Calculated properties

We ran DFT-PBEsol on InGaAl2N4 (P-42m) and found that its mean electron mass is 0.21 m_e.
When WMoGe (I-4m2) is calculated with DFT-PBEsol, the volume is 17 Å³/atom.
When CaGaC (P4/nmm) is calculated with SevenNet-l3i5 (machine-learned potential), the energy of formation is 0.3 eV/atom.
When Be (P63/mmc) is calculated with PET-OMAD-S (machine-learned potential), the bulk modulus is 119 GPa. Experiment gives it a bulk modulus of 110 GPa (hcp).
We ran DFT-PBEsol on 3C-Ag and found that its phonon-limited resistivity at 300 K is 2 μΩ cm. Experiment gives it a resistivity of 1.59 μΩ cm (bulk).
When YAlGe (I4_1md) is calculated with DFT-PBEsol (remark: without LO-TO splitting), the top optical phonon is 403 cm-1.
We ran MACE-MPA-0 (machine-learned potential) on alpha-LiAlO2 (R-3m) ((11-20) plane strained biaxially by -0.8%) and found that its energy relative to the unstrained cell is 1.214 meV/atom and its mean in-plane stress, positive in tension is -2.972 GPa.
When villiaumite (NaF) is calculated with DFT-PBE (remark: without LO-TO splitting), the top optical phonon is 226 cm-1. In experiments on NaF (Fm-3m), the highest zone-centre phonon is 250.5 cm⁻¹.
When cubic BAs ((001) plane strained biaxially by +2%) is calculated with DFT-PBE, the volume is 14 Å³/atom. Measurements on unstrained BAs (F-43m) find a volume of 13.63 Å³/atom (diffraction).
We ran DFT-PBE on MoPd3 (I4/mmm) (at the lattice parameters of NbPd3) and found that its computed band gap is 0.0 eV.
When ordered Sc0.5Al0.5N (P-4m2) is calculated with HSEsol, the computed smallest direct gap is 4.176 eV.
When MgCu2-type ZrZn2 (uniaxial strain ε = -1% along [001]) is calculated with DFT-PBEsol (remark: doubtful: the k-mesh, or the interpolation on it, may be too coarse), the electron-phonon coupling constant λ is 0.735.
We ran DFT (r2SCAN) on NbP (Cmcm) and found that its density of states within about 0.2 eV of the Fermi level is 0.483 states/eV per atom, its mean Fermi velocity is 4.809 10⁵ m/s, its Drude plasma energy (mean over directions) is 4.831 eV and its resistivity times mean free path, ρλ (mean over directions) is 12.01 10⁻¹⁶ Ω m².
When A15 Nb3Ir is calculated with DFT-PBEsol, the density of states within about 0.2 eV of the Fermi level is 0.683 states/eV per atom, the shear modulus (Hill average) is 109.2 GPa, the Young's modulus (Hill average) is 284.5 GPa, the elastic constant C11 is 456.0 GPa, the elastic constant C12 is 133.2 GPa and the elastic constant C44 is 83.63 GPa.
We ran revPBE+D3(BJ) on zinc-blende CdTe (F-43m) ((001) plane strained biaxially by +3%) and found that its volume is 35 Å³/atom. Experiment gives unstrained CdTe (F-43m) a volume of 34.01 Å³/atom (diffraction).
We ran PBE+D3(BJ) on B1 BaTe ((110) plane strained biaxially by +1%) and found that its volume is 43 Å³/atom. In the lab, unstrained BaTe (Fm-3m) shows a volume of 42.62 Å³/atom (diffraction).
When fluorite-type LaH2 (Fm-3m) (+0.5% biaxial strain in the (001) plane) is calculated with PET-MAD-S 1.6 (machine-learned potential), the volume is 15 Å³/atom. Experiment gives unstrained LaH2 (Fm-3m) a volume of 15.17 Å³/atom (diffraction).
We ran rSCAN on ordered Si0.5Ge0.5 (P-3m1) (uniaxial strain ε = +3.6% along [0001]) and found that its volume is 22 Å³/atom.
We ran DFT (r2SCAN) on L12 YIn3 ((001) plane strained biaxially by -4.5%) and found that its density of states within about 0.2 eV of the Fermi level is 0.491 states/eV per atom, its Drude plasma energy (mean over directions) is 6.396 eV, its Drude plasma energy (in the basal plane) is 6.588 eV, its Drude plasma energy (along c) is 5.993 eV, its resistivity times mean free path, ρλ (mean over directions) is 11.39 10⁻¹⁶ Ω m² and its resistivity times mean free path, ρλ (in the basal plane) is 10.73 10⁻¹⁶ Ω m².
We ran PBEsol on HSE06 bands + spin-orbit coupling on wurtzite BeSe (P6_3mc) (remark: doubtful) and found that its electron mobility at 300 K (mean over directions) is 586.7 cm²/(V s), its electron mobility at 300 K (in the basal plane) is 473.0 cm²/(V s), its electron mobility at 300 K (along c) is 814.1 cm²/(V s), its hole mobility at 300 K (mean over directions) is 374.6 cm²/(V s) and its hole mobility at 300 K (in the basal plane) is 463.5 cm²/(V s).
We ran DFT-PBEsol on cubic AlSb (uniaxial strain ε = +0.75% along [111]) and found that its mean electron mass is 0.34 m_e. When unstrained AlSb (zincblende, F-43m) is measured, the electron mass is 0.39 m_e.
We ran DFT (r2SCAN) on NbW3 (P4/mmm) and found that its elastic Debye temperature is 363.7 K.
We ran PET-OMat-S (machine-learned potential) on tetragonal GeS2 (I-42d) and found that its volume is 26 Å³/atom. Experimentally, it has a volume of 22.88 Å³/atom (diffraction).
We ran PET-OMAD-S (machine-learned potential) on CoIr2Al3 (P-3m1) and found that its volume is 13 Å³/atom.
When cubic ZnSe is calculated with PET-OMAD-S (machine-learned potential), the volume is 22 Å³/atom. When it is measured, the volume is 22.55 Å³/atom (diffraction).
We ran DFT-PBEsol on ZnAl2Se4 (I-4) and found that its elastic constant C33 is 65.09 GPa, its elastic constant C44 is 36.29 GPa, its Poisson's ratio (Hill average) is 0.250, its longitudinal speed of sound in a polycrystal is 4.190 km/s, its transverse speed of sound in a polycrystal is 2.421 km/s and its elastic Debye temperature is 279.0 K.
When zinc-blende AlAs (F-43m) (+1.6% uniaxial strain along [001], other dimensions held) is calculated with PBE+D3, the energy relative to the unstrained cell is 1.944 meV/atom and the uniaxial stress, positive in tension is 1.678 GPa.
We ran DFT-PBEsol on BN (Fm-3m) and found that its shear modulus (Hill average) is 342.6 GPa, its Young's modulus (Hill average) is 800.1 GPa, its energy relative to the zinc blende structure is 1682 meV/atom and its Poisson's ratio (Hill average) is 0.168. Experimentally, BN (cubic (c-BN), F-43m) has a shear modulus of 405 GPa. Experimentally, BN (cubic, F-43m) has a Poisson's ratio of 0.12 (polycrystal, 298 K). Experimentally, BN (hexagonal, P63/mmc) has a Young's modulus of 84 GPa (ceramic, hot-pressed, parallel direction).
When TiAu2Al (Fm-3m) is calculated with DFT-PBEsol (remark: doubtful), the mean Fermi velocity is 4.245 10⁵ m/s.
When NbRuGa2 (I-4m2) is calculated with PET-OMat-S (machine-learned potential), the elastic constant C44 is 27.92 GPa and the Poisson's ratio (Hill average) is 0.411.
When GaBP2 (P-4m2) ((001) biaxial strain, ε∥ = +3%, ε⊥ = 0) is calculated with DFT-PBEsol, the mean distance to the nearest neighbour is 2.148 Å, the shortest distance from B to its first shell of neighbours is 2.089 Å and the longest distance from B to its first shell of neighbours is 2.089 Å.
We ran DFT-PBEsol on InGa2As3 (I-4m2) and found that its volume is 24 Å³/atom.